Compound, Symmetry, System, Method, Remark, Calculated energy band gap [eV], measured
Ba2MnS6U, Fm-3m, uniaxial [110] strain of +1.5%, DFT-PBEsol, doubtful: the gap is so narrow that the bands may be crossed or inverted, 0.12, -
Cu6O7Si2, C2/m, -, DFT-r2SCAN, -, 0.44, -
CdPbSe4Sn2, P2/m, -, MS0, -, 0.00, -
Zr2I5Br, Amm2, -, B3LYP, -, 0.97, -
Nb4GaC2Sb, P-6m2, at 3 GPa, TM, -, 0.00, -
Nb2SnTi, P42/mmc, -, DFT-HSE06, -, 0.00, -
AsSeF, P63mc, -, BLYP, doubtful: it relaxed to a cell whose proportions differ from the given one's by over 8%, 1.68, -
CuLa2Ni4Si3, P-4m2, "biaxial ε∥ = -0.5%, (110) plane", DFT-r2SCAN, -, 0.00, -
S7SnY4, P-3m1, at 0.5 GPa, DFT-HSE06, -, 2.05, -
cubic perovskite BaBiO3, -, at 8 GPa, DFT-HSE06, -, 0.00, -
PdRuSi3V, Pmm2, fixed VRuCoSi3 cell, DFT-HSE06, -, 0.00, -
AgAsGa3PSe2, P2, ordered Pmm2 structure, DFT-HSE06, -, 1.23, -
Li3AgI4, Amm2, -, r2SCAN+SOC, -, 3.17, -
Cu2RuSc4Zn, R-3m, -, DFT-HSE06, -, 0.00, -
S2Se4Sn3, P3m1, -, PBE0, -, 1.92, -
ferroelectric LiTaO3, R3c, -, GW (G0W0 from PBE), -, 5.28, band gap 4.71 eV (UV absorption edge)
skippenite (Bi2Se2Te), R-3m, "biaxial ε∥ = +4.5%, (11-20) plane", optB88-vdW, -, 0.73, "unstrained Bi2Se2Te (alloy, R-3m): band gap 0.25 eV (ARPES at 10-80 K)"
BaO9Si4, C2, -, DFT-HSE06, -, 6.23, -
CaCu2O2, I41/amd, on the lattice of SrCu2O2, mBJ, -, 1.86, -
tetragonal LiO2Y, -, -, DFT-HSE06, -, 5.97, -
AsHLi2S4, P1, fixed Li2HPS4 cell, DFT-PBEsol, -, 1.94, -
Al2BCu4InS8, C2, "(001) biaxial strain, ε∥ = +1%, ε⊥ = 0", DFT-HSE06, -, 2.60, -
MoSSe2TeW, P3m1, "biaxial ε∥ = +2%, (0001) plane", r2SCAN+rVV10, -, 0.00, -
Cs2RbTaS2Se2, Cmm2, -, DFT-PBEsol, -, 2.47, -